DFT results

When V2O3 (C2/c) is measured, the band gap is 0.75 eV (monoclinic, antiferromagnetic insulator, single crystal, optical conductivity).
Q: What does r2SCAN+U give for monoclinic divanadium trioxide?
A: The computed minimum direct energy gap is 0.88 eV.

Task: estimate the r2SCAN+rVV10 result for ZrAs2O5 (space group C2/m).
Answer: computed minimum direct energy gap 3.03 eV

Task: estimate the hybrid DFT (HSE06) result for MoB2O6 (space group Cm).
Answer: computed minimum direct energy gap 4.75 eV

Q: What does r2SCAN+rVV10 give for orthorhombic GeTa₂O₇ (space group Pnma)?
A: The computed minimum direct energy gap is 4.09 eV.

Task: estimate the hybrid DFT (HSE06) result for SnTc2O6 (space group P42/mnm).
Answer: computed minimum direct energy gap 2.57 eV, mass per unit volume 6.68 g/cm³ and formation energy ΔEcp relative to the most competing phases 17 meV per atom

Q: What does hybrid DFT (HSE06) give for orthorhombic magnesium thioindate (space group Imma)?
A: The computed minimum direct energy gap is 1.98 eV.

In experiments on AgScO2 (R-3m), the optical gap is 3.8 eV (powder, diffuse reflectance).
Task: estimate the hybrid DFT (HSE06) result for delafossite AgScO₂ (space group R-3m).
Answer: computed minimum direct energy gap 4.16 eV and computed band gap including spin-orbit coupling 3.50 eV

Q: What does hybrid DFT (HSE06) give for Ta2NbO8 (space group C2)?
A: The computed minimum direct energy gap is 4.29 eV.

Q: What does r2SCAN+U give for monoclinic NaYCoWO₆ (space group P2₁)?
A: The computed minimum direct energy gap is 2.95 eV.

Q: What does hybrid DFT (HSE06) give for tetragonal HgMn₂Te₂ (space group I4/mmm)?
A: The computed minimum direct energy gap is 2.06 eV and the computed band gap including spin-orbit coupling is 1.47 eV.

In experiments on ZnF2 (P42/mnm), the band gap is 7.0 eV.
Task: estimate the r2SCAN+U result for ZnF2 (space group Pbcn).
Answer: computed minimum direct energy gap 4.42 eV

Q: What does DFT (r2SCAN) give for InW2N5 (space group Cccm)?
A: The computed minimum direct energy gap is 2.14 eV.

Task: estimate the hybrid DFT (HSE06) result for triclinic LiAl(CO₃)₂·10H₂O (space group P-1).
Answer: computed minimum direct energy gap 7.00 eV

Q: What does hybrid DFT (HSE06) give for BeZr2O5 (space group P21/c)?
A: The computed minimum direct energy gap is 5.13 eV.

In the lab, CuGaO2 (Pna21) shows an optical gap of 1.47 eV (at an unstated temperature, by diffuse reflectance, on a powder) and a band gap of 1.47 eV (powder, diffuse reflectance absorption edge).
Task: estimate the hybrid DFT (HSE06) result for β-copper(I) gallium oxide.
Answer: computed minimum direct energy gap 1.74 eV and computed band gap including spin-orbit coupling 1.53 eV

Q: What does DFT (r2SCAN) give for Ba4CoS5 (space group P21/m)?
A: The computed minimum direct energy gap is 0.20 eV.